Benchmark for NdMoBO6 (P21/c)

### Volume
| source | value | notes |
|---|---|---|
| DFT-r2SCAN | 12.48 Å³/atom | calculated |
| r2SCAN+D4 | 12.35 Å³/atom | calculated |
| experiment | 12.36 Å³/atom | 292 K, diffraction |